First-principles data

When SnSi11 (Cm) is calculated with PET-OMAD-S (machine-learned potential), the volume is 21.0 Å³ per atom.
When Ti2NbN3 (Fmmm) is calculated with MACE-MPA-0 (machine-learned potential), the volume is 10.0 Å³ per atom.
We ran PET-OMat-S (machine-learned potential) on Co3NiSi4 (R3) and found that its volume is 11.0 Å³ per atom.
We ran DFT-PBEsol on D022 VPd₃ (I4/mmm, #139) (-2.4% (001) biaxial strain) and found that its volume is 13.7 Å³ per atom. As measured, unstrained VPd3 (I4/mmm) has a volume of 14.34 Å³/atom (diffraction).
We ran PBE+D3(BJ) on InGaPSb (Pmm2, #25) and found that its volume is 27.0 Å³ per atom.
When NaYPd10 (P6/mmm) (-1.6% uniaxial strain along [0001]) is calculated with DFT-PBEsol, the volume is 17.1 Å³ per atom.
When ordered Sn₀.₅Si₀.₅O₂ (P6₃, #173) is calculated with DFT-PBE, the volume is 19.8 Å³ per atom.
We ran DFT-PBE on InAlSb2 (Ima2) and found that its volume is 33.4 Å³ per atom.
When HfTiO4 (C2/m) is calculated with DFT-PBE, the volume is 13.1 Å³ per atom.
We ran PBEsol+U on TiO2 (Fd-3m) and found that its volume is 24.2 Å³ per atom. Experiment gives TiO2 (P42/mnm) a volume of 10.41 Å³/atom (diffraction).
When Y₂GeSiO₇ (Cm, #8) is calculated with DFT-PBEsol, the volume is 13.5 Å³ per atom.
We ran PET-OMat-S (machine-learned potential) on Ta2NbN3 (P-62c) and found that its volume is 11.6 Å³ per atom.
When LiPtGa2 (Fm-3m) is calculated with DFT-PBE, the volume is 14.8 Å³ per atom. Experimentally, LiPtGa2 (Fm-3m) has a volume of 13.87 Å³/atom (diffraction).
We ran PBE+D3(BJ) on Ag₂ZnSiSe₄ (P-3m1, #164) and found that its volume is 22.3 Å³ per atom.
We ran PET-MAD-S 1.6 (machine-learned potential) on TaVS₅ (I4mm, #107) (pressurized to 4 GPa) and found that its volume is 29.1 Å³ per atom.
We ran PBE+D3(BJ) on Mo3ReS5Se3 (Cm) and found that its volume is 18.0 Å³ per atom.
When SnSi₂O₆ (C2, #5) (-0.5% uniaxial deformation along [100]) is calculated with rigid-ion Morse (force field), the volume is 14.8 Å³ per atom.
When HfGe3O8 (Cmmm) (-3.6% biaxial strain in the (001) plane) is calculated with DFT-PBEsol, the volume is 9.8 Å³ per atom.
We ran DFT-PBEsol on Cs3YBr6 (Fm-3m) and found that its volume is 44.9 Å³ per atom.
We ran PET-MAD-S 1.6 (machine-learned potential) on ZrWMo₂N₄ (P2/m, #10) (-1% (010) biaxial strain) and found that its volume is 10.4 Å³ per atom.
We ran DFT-PBE on Ti₃Co₃GeSi₂ (P-62m, #189) (pressurized to 6 GPa) and found that its volume is 12.9 Å³ per atom.
We ran PBE+U on K₂Cr₂Al₂O₇ (P-3m1, #164) and found that its volume is 20.1 Å³ per atom.
We ran rigid-ion Morse (force field) on cubic BaZrO₃ (Pm-3m, #221) (optimized at 8 GPa from an Amm2 starting geometry) and found that its volume is 14.2 Å³ per atom. Experimentally, BaZrO3 (Pm-3m) at ambient pressure has a volume of 14.73 Å³/atom (diffraction).
We ran MACE-MPA-0 (machine-learned potential) on Pb₂CdSn₃Te₆ (P4/mmm, #123) (-0.5% uniaxial deformation along [110]) and found that its volume is 32.9 Å³ per atom.